1. Mo2GaC MAX phase (space group P63/mmc), neutral C monovacancy, C-rich: r2SCAN meta-GGA energy of formation 0.18 eV
2. ZrBi (space group P63/mmc): r2SCAN meta-GGA volume per atom 26.8 Å³/atom; vs lab value: ZrBi (Cmcm): volume 24.80 Å³/atom (293 K, diffraction)
3. BaZn2O3 (space group Immm), gap: HSE06, wavelength: 589, thickness: 500: r2SCAN with independent particles and HSE06's gap, at long wavelengths independent-particle refractive index in the long-wavelength limit 2.00, independent-particle birefringence Δn in the long-wavelength limit 0.011
4. CdZn15Nb8N24 (space group P1): r2SCANh formation energy from the elements -0.62 eV/atom
5. SmFeCo (space group Imma): r2SCAN meta-GGA volume per atom 16.6 Å³/atom
6. Hg3BeTe4 (space group P-43m): r2SCAN+rVV10 lowest energy change on exchanging the positions of two dissimilar atoms 0.02 eV
7. Gd3InO6 (space group R-3): r2SCAN meta-GGA maximum local moment m_max 6.84 Bohr magnetons, spontaneous magnetization 0.00 T, energy gain of the FM state over the most stable alternative spin configuration -3 meV per magnetic atom
8. Cs2TeSe4 (space group C2/m): r2SCAN+rVV10 bulk elastic modulus 19 GPa
9. TiSn4O10 (space group P-1), interstitial Co: the study of a defect in HSE06 (with r2SCAN's lattice and size correction) HSE06 energy separation between the deepest defect level and the nearest band edge 1.67 eV
10. Ca5Al2Sb6 (space group Pbam): r2SCAN+rVV10 net spin moment 0.00 Bohr magnetons per atom
11. Heusler Cu2TiIn: r2SCAN meta-GGA density 8.08 g/cm³, decomposition energy (negative if stable) 3 meV per atom, crystal binding energy relative to isolated atoms 3.88 eV/atom, total density of states (TDOS) at EF 0.45 per eV per atom
12. Mn3Ga2Al2 (space group C2/m), (31-1) surface: r2SCAN meta-GGA work function Φ 4.44 eV
13. FeSb3C8N8H20F24 (space group P1): HSE06 hybrid DFT calculated minimum direct band gap 3.73 eV
14. Ti3Bi2 (space group R-3m), (10-11) surface: r2SCAN meta-GGA surface energy σ 0.91 J m⁻²
15. M'-YTaO4, Ti atom occupying a Ta lattice site: the study of a defect (r2SCAN, against HSE06's band edges) defect formation energy at mid-gap under the most favorable growth conditions -0.15 eV
16. La3SnN2 (space group Pmmn): r2SCAN meta-GGA calculated energy gap 0.00 eV
17. Ag2CdGeTe2S2 (space group C2), (101) surface: r2SCAN+rVV10 surface energy σ 0.44 J m⁻²
18. PrNi2P2 (space group I4/mmm), (103) surface, no spin: r2SCAN meta-GGA surface energy σ 0.95 J m⁻²
19. AlVO3 (space group R-3): r2SCAN+rVV10 CB to CB+1 separation ΔE at the CBM k-point 0.28 eV, minimum VB1–VB2 splitting over states near the VBM 0.26 eV, hole effective mass in the lightest direction 3.83 m₀, largest principal effective mass of holes 10.8 m₀, depth of the highest opposite-spin valence state below the valence band maximum 0.00 eV, VB1–VB2 splitting at the VBM 0.32 eV
20. Cd2Zn2TeSe3 (space group C2), Cu atom occupying a Zn lattice site: r2SCAN+rVV10, against HSE06's band edges acceptor level position above Ev 0.89 eV, deepest defect level measured from the nearest band edge 0.89 eV, photon energy ħω_max at the maximum of the defect emission band 0.70 eV, classical capture barrier height in the configuration coordinate diagram 0.65 eV
21. Tl3GdI6 (space group C2): HSE06 hybrid DFT calculated minimum direct band gap 3.74 eV, calculated energy gap including spin-orbit interaction 3.33 eV
22. Sc2GeTe4 (space group R-3m), neutral Te monovacancy, Te-rich: r2SCAN+rVV10 energy of formation 2.65 eV
23. Li2CaGd3Ru2O12 (space group P1), neutral O monovacancy, O-rich: r2SCAN meta-GGA energy of formation 1.32 eV
24. KGa(SO4)2 (space group C2/m), (201) surface: r2SCAN meta-GGA surface energy σ 0.44 J m⁻²